According to optB88-vdW, Pd3As2Se2 (space group C2/m) (+5.4% shear strain between [010] and [001]) has a calculated band gap of 0.0 eV.
According to LDA, Si1 Sn1 (space group #160) has a volume of 26 Å³ per atom.
According to PBEsol, Ga3N2P (space group P63mc) has a lattice constant a of 3.384 Å, a lattice constant c of 16.93 Å, a density of 5.307 g/cm³ and a mean distance to the nearest neighbour of 2.013 Å.
According to r2SCAN, Ba3 Mn2 O5 (space group #71) has a largest spin moment on one atom of 3.800 μB.
At the PBE level, Ge1 Se1 Sn2 Te2 (space group #164) (+1.6% biaxial strain in the (0001) plane) shows a volume of 30 Å³ per atom.
At the PBE level, 4H-zinc monosulfide (space group #186) (started as P63mc (form 2)) shows a volume of 20 Å³ per atom. In experiments on it, the volume is 19.81 Å³/atom (4-layer polytype, diffraction).
At the PBEsol level, C2 Ti1 V1 W1 (space group #160) (+3.6% biaxial strain in the (0001) plane) shows a volume of 11 Å³ per atom.
At the optB88-vdW level, Se1 Te3 W2 (space group #156) (+3.6% biaxial strain in the (0001) plane) (remark: without LO-TO splitting) shows a top optical phonon of 247 cm⁻¹.
According to LDA, Ba2ZrTiO6 (space group P4mm) (started as Cm) (remark: doubtful: it includes the strain energy of another functional's geometry) has an energy relative to the P4mm structure of -0.01 meV/atom.
At the PBE level, wolframite-type zinc tungsten oxide (+2% uniaxial strain along [010]) (remark: doubtful: the differences between the cells may be largely numerical noise or rounding) shows a mean electron mass of 1.18 electron masses.
At the r2SCAN level, hexagonal dipotassium hexafluoromanganate shows a largest spin moment on one atom of 2.820 μB.
At the PBE level, a two-dimensional crystal of Mo2 Nb2 S5 Se3 (+1% biaxial strain in its plane) shows a work function of 5.8 eV.
According to MACE-MPA-0 (machine-learned potential), Al1 Ga1 La2 Se6 (space group #123) has an energy of formation of -1.0 eV per atom.
According to PBE, Hf1 O7 Ru1 Sr3 (space group #107) (+1.6% biaxial strain in the (001) plane) has a volume of 15 Å³ per atom.
At the PET-MAD-S 1.6+D3(BJ) (machine-learned potential) level, O3 Sn1 Zr1 (space group #160) shows a volume of 15 Å³ per atom.
According to AM05, O3 Rb2 Sn2 (space group #166) (+0.5% biaxial strain in the (0001) plane) (remark: doubtful: the differences between the cells may be largely numerical noise or rounding) has a mean electron mass of 0.34 electron masses.
According to PBEsol, tetragonal BaTiO3 (space group P4mm) (remark: without LO-TO splitting) has a top optical phonon of 524 cm⁻¹. In the lab, it shows a highest zone-centre phonon of 515 cm⁻¹ (single crystal, Raman).
At the LDA level, a two-dimensional crystal of bismuth sulphide (-2% biaxial strain in its plane) shows an electron affinity of 5.2 eV.
At the PBE0 level, Al4 As2 P1 Sb1 (space group #8) shows a calculated smallest direct gap of 2.367 eV.
At the MACE-MPA-0 (machine-learned potential) level, Cd1 Cu2 O4 Zn1 (space group #123) (remark: without LO-TO splitting) shows a top optical phonon of 520 cm⁻¹.
At the PBEsol level, Ge5 N8 Sn1 (space group #6) (+1.2% biaxial strain in the (001) plane) shows an energy relative to the unstrained cell of 2.882 meV/atom and a mean in-plane stress, positive in tension of 3.070 GPa.
At the MACE-MPA-0 (machine-learned potential) level, Al4 P1 Sb3 (space group #215) (on the lattice of Ga4Sb3P) shows a bulk modulus of 57 GPa.
At the rigid-ion Morse (force field) level, MgZnO2 (space group Cm) (Cm order with 44% unlike pairs) shows a volume of 12 Å³ per atom.
At the LDA level, As1 Ga1 In2 Sb2 (space group #31) (+2.4% uniaxial strain along [100]) shows an energy relative to the unstrained cell of 3.687 meV/atom and a uniaxial stress, positive in tension of 1.521 GPa.